Simulation summary

compound, symmetry, case, functional, result, experimental value
double perovskite Ba2YBiO6, -, -, r²SCAN, volume per atom 16 Å^3/atom, volume 15.73 Å³/atom (diffraction)
PdTc(SO4)3, R-3, -, r²SCAN, density 3.59 g/cc; cohesion energy 4.41 eV/atom, -
PmAuSb, P63/mmc, -, r²SCAN, volume per atom 26 Å^3/atom, -
TlAg3Se2, C2/m, -, GGA-PBE, magnetic moment 0.0 Bohr magnetons per atom, -
CoCrF6, P2_1/c, substrate: sapphire(1-102), r2SCAN+U, epitaxial strain on sapphire(1−102) (best simple lattice match) 4.8 %; minimal coincident interface area (MCIA) with sapphire(1−102) within 2% strain 220 Å², -
SnAs2O7, P2_12_12_1, -, r2SCANh, volume per atom 15 Å^3/atom, -
Na2Mn2Si2O7, C2, -, GGA-PBEsol, volume per atom 13 Å^3/atom, Na2Mn2Si2O7 (P21/c): volume 12.86 Å³/atom (diffraction)
Sr2ZnO2Br2, I4/mmm, -, HSE, theoretical minimum vertical gap between the valence and conduction bands 4.80 eV, -
V2BeH6, Immm, -, r²SCAN, density 3.62 g/cc; formation energy with respect to competing phases 174 meV per atom; cohesion energy 3.06 eV/atom; D(E_F) 0.17 per eV per atom, -
NaEuO2, R-3m, -, r2SCAN+rVV10, heat of formation -2.6 eV/atom, -
Na3VO4, R3c, -, HSE, theoretical band-gap energy 5.4 eV, -
BiGa(BO3)2, C2, -, HSE, theoretical minimum vertical gap between the valence and conduction bands 5.88 eV; density 4.50 g/cc; formation energy with respect to competing phases -1 meV per atom, -
NiCr(BO3)2, R-3, -, r2SCAN+U, magnetic moment 0.0 Bohr magnetons per atom, -
MgCdI4, R-3m, -, vdW-DF3-opt2, heat of formation -0.8 eV/atom, -
Cs2CdCoO4, I-4, -, r²SCAN, maximum local magnetic moment 2.94 μ_B; μ_0M_s 0.00 T; magnetic energy difference ΔE = E_other − E_FM (lowest-energy other order) -34.5 meV per magnetic atom, -
LiAl2NbO6, R3, -, HSE, theoretical minimum vertical gap between the valence and conduction bands 5.36 eV, -